With r2SCAN+D3(BJ)-ATM, we obtain for Mg8SeTe7 (space group Pmm2) an average volume per atom of 32.3 Å³/atom.

Calculations on Pb3Sn2Se2Te3 (space group C2/m) with DFT-r2SCAN yield an average volume per atom of 31.6 Å³/atom.

Calculations on Ta2CoSi2 (space group C2/m) with SevenNet-0 (machine-learned potential) yield an average volume per atom of 14.1 Å³/atom.

Calculations on Ba3Al2GeSi (space group Imm2) with DFT-PBEsol yield an average volume per atom of 30.5 Å³/atom.

Calculations on Ba2AgAuO4 (space group P4/mmm) with DFT-r2SCAN yield an average volume per atom of 18.4 Å³/atom.

Calculations on BaCaZn (space group P2_1/m) with DFT-r2SCAN yield an average volume per atom of 39.2 Å³/atom.

With DFT-r2SCAN, we obtain for BeAg2SnS4 (space group I-4) an average volume per atom of 21.2 Å³/atom.

Experiment gives CrCoGe (P63/mmc) a volume of 12.43 Å³/atom (300 K, diffraction). Calculations on CrCoGe (space group Cmcm) with PET-OMat-S (machine-learned potential) yield an average volume per atom of 12.2 Å³/atom.

Calculations on CsPbSe3 (space group P-1) with DFT-PBEsol yield an average volume per atom of 36.3 Å³/atom.

Calculations on Zr4HfWPd2Si8 (space group Cm) with DFT-r2SCAN yield an average volume per atom of 16.3 Å³/atom.

Calculations on Ba2CdAsBi (space group Cmc2_1) with DFT-HSE06 yield an average volume per atom of 36.3 Å³/atom.

Calculations on Nb5Se2 (space group I4/mmm) with rVV10 yield an average volume per atom of 19.6 Å³/atom.

With MACE-MPA-0 (machine-learned potential), we obtain for FePt8 (space group I4/mmm) an average volume per atom of 15.3 Å³/atom.

Calculations on La2Pt3HgSn4 (space group P-4m2) with DFT-r2SCAN yield an average volume per atom of 23.5 Å³/atom.

Calculations on Pb2GeBr6 (space group P-31m) with rev-vdW-DF2 yield an average volume per atom of 33.5 Å³/atom.

With DFT-PBEsol, we obtain for Ta3C2 (space group R-3m) an average volume per atom of 12.5 Å³/atom.

With HSE12, we obtain for ordered Cd0.75Hg0.25Se (space group Amm2) an average volume per atom of 28.9 Å³/atom.

Calculations on Ta2Nb3Ru (space group Cmmm) with DFT-PBEsol yield an average volume per atom of 16.8 Å³/atom.

Calculations on Y6Lu2O (space group Fm-3m) with DFT-r2SCAN yield an average volume per atom of 28.1 Å³/atom.

With WC, we obtain for CdSnSb2 (space group I-42d) an average volume per atom of 34.0 Å³/atom.

Calculations on IrRh3Co4Al8 (space group P4/mmm) with MACE-MPA-0 (machine-learned potential) yield an average volume per atom of 12.7 Å³/atom.

With OFR2, we obtain for In4BiSb3 (space group I4mm) an average volume per atom of 28.7 Å³/atom.

Calculations on Mn4Fe8CoNi (space group C2) with MEAM (force field) yield an average volume per atom of 11.8 Å³/atom.

Calculations on MgCuP (space group P63mc) with PET-OMat-S (machine-learned potential) yield an average volume per atom of 15.1 Å³/atom.

Calculations on NbAlCo2 (space group I-4m2) with DFT-PBEsol yield an average volume per atom of 12.7 Å³/atom.

With DFT-PBEsol, we obtain for La3Ni2Au2 (space group P-1) an average volume per atom of 23.0 Å³/atom.

Calculations on NpTe (space group Fm-3m) with MACE-MPA-0 (machine-learned potential) yield an average volume per atom of 30.0 Å³/atom.

Calculations on HgZn2SSe2 (space group Cm) with DFT-r2SCAN yield an average volume per atom of 23.6 Å³/atom.

Measurements on YbNi2Sn (Fm-3m) find a volume of 16.04 Å³/atom (diffraction). With DFT-PBEsol, we obtain for YbNi2Sn (space group Pm-3m) an average volume per atom of 16.5 Å³/atom.

Measurements on CsPrCdSe3 (Cmcm) find a volume of 32.43 Å³/atom (153 K, diffraction). With DFT-PBEsol, we obtain for CsPrCdSe3 (space group Cmcm) an average volume per atom of 31.9 Å³/atom.

Calculations on PtGaAl4 (space group I41/amd) with r2SCAN+SOC yield an average volume per atom of 17.5 Å³/atom.

With DFT-r2SCAN, we obtain for ordered CuCNSe0.5S0.5 (space group Cm) an average volume per atom of 18.2 Å³/atom.